With PBE+U, we obtain for orthorhombic RbCoAlF6 [#74] an E_form of -3.2 eV per atom.
With GW (G0W0 from PBE), we obtain for tetragonal ordered Sr0.5Ca0.5S [#123] a computed min. direct gap of 4.112 eV.
With GGA-PBEsol, we obtain for cubic Ag2O [Pn-3m] (remark: without LO-TO splitting) an ω_max(Γ) of 564 1/cm. Measurements on it find a highest zone-centre phonon of 540 cm⁻¹ (powder, 300 K, far-infrared absorption).
Calculations on La3Ga2Al2Cl [Cm] (+1.6% uniaxial strain along [010]) with MACE-MPA-0 (machine-learned potential) yield a volume per atom of 25 Å^3/atom.
With LDA, we obtain for tetragonal Pb2BiTaO6 [#87] a lattice parameter a of 5.813 Å, a c-axis length of 8.527 Å, a theoretical density of 10.38 g/cc and a mean nearest-neighbour distance of 2.127 Å.
Calculations on trigonal GaNb2AsS4 [#164] with PET-OMat-S (machine-learned potential) yield a lowest zone-centre optic mode frequency (negative when imaginary) of -37.89 1/cm.
With MACE-MPA-0 (machine-learned potential), we obtain for Pt4SiGe3 [Pm] a bulk elastic modulus of 155 GPa.
With GGA-PBEsol, we obtain for rhombohedral Ti3Mo3Co7 [#160] a lattice parameter a of 4.699 Å, a c-axis length of 25.03 Å, a theoretical density of 8.781 g/cc, a mean nearest-neighbour distance of 2.437 Å, a minimum first-shell distance around Co of 2.341 Å and a maximum first-shell bond length around cobalt of 2.835 Å.
With SCAN, we obtain for rhombohedral ordered In0.5Al1.5O3 [#146] a volume per atom of 9 Å^3/atom.
Calculations on orthorhombic Be2Cr2Co [#58] with GGA-PBE yield an E_form of 0.0 eV per atom.
With r²SCAN, we obtain for a sheet of TiSnTaS6 a lattice parameter a of 6.221 Å, a mean nearest-neighbour distance of 2.426 Å, a vertical distance between the top and bottom atoms of 2.813 Å, a minimum first-shell distance around Ti of 2.411 Å and a maximum first-shell bond length around titanium of 2.515 Å.
Calculations on Pt2Mo-type VNi2 [Immm] with r²SCAN yield an average DOS within approximately ±0.2 eV of the Fermi level of 0.828 states/eV per atom and an average electron speed at the Fermi level of 3.589 10⁵ m/s.
With GGA-PBEsol, we obtain for Zn3SeTe2 [P-3m1] an E_form of -0.2 eV per atom.
With PET-OMat-S (machine-learned potential), we obtain for orthorhombic Na9Pb4 [#63] a lowest zone-centre optic mode frequency (negative when imaginary) of 12.17 1/cm.
With WC, we obtain for Ga5PAs4 [I-4] a volume per atom of 23 Å^3/atom.
Calculations on tetragonal Zn3S2Se [#119] (ε_biax = -0.5% in the (001) plane) with GGA-PBEsol yield an effective mass of electrons of 0.14 m_0.
With TPSS, we obtain for Hf2TaNbN4 [P3m1] (P3m1 order with 20% unlike pairs) an average DOS within approximately ±0.4 eV of the Fermi level of 0.259 states/eV per atom.
Calculations on MnWO4 [Cmmm] (spins ferromagnetic) with r²SCAN yield a magnetic moment of 0.7 μB per atom.
With PBE0@PBE, we obtain for rhombohedral Hf8O13 [#148] (+1.6% (10-10) biaxial strain, out-of-plane dimension fixed) a computed min. direct gap of 2.093 eV.
With SevenNet-l3i5 (machine-learned potential), we obtain for MgInAlO4 [R3m] (+1.5% uniaxial strain along [0001], other dimensions held) an E(ε) − E(0) of 1.952 meV atom⁻¹ and a σ (uniaxial, tension positive) of 3.594 GPa.
With GGA-PBEsol, we obtain for Eu3Ni4In4 [I-43m] a computed energy band gap of 0.0 eV.
With PET-OMat-S (machine-learned potential), we obtain for L11 PtCu [R-3m] an E_form of -0.2 eV per atom.
Calculations on rhombohedral bismuth(III) sulfide [#166] with PBE+D3 yield a lowest zone-centre optic mode frequency (negative when imaginary) of 43.37 1/cm.
Calculations on rhombohedral HgGaTe2 [#166] (lattice fixed to that of InGaTe2) with revPBE+D3 (remark: doubtful) yield an average DOS within approximately ±0.2 eV of the Fermi level of 0.232 states/eV per atom.